First-principles data

crystal; symmetry; method; volume per atom [Å³/atom]; measured
Mg2FeH6; Fm-3m; r²SCAN; 7.1; volume = 7.38 Å³/atom (diffraction)
orthorhombic TbNiGe3; Cmmm; r²SCAN; 17.9; -
orthorhombic La2NiGe3; Fmmm; r²SCAN; 22.3; -
cubic LiRhPtGa; F-43m; r²SCAN; 13.0; -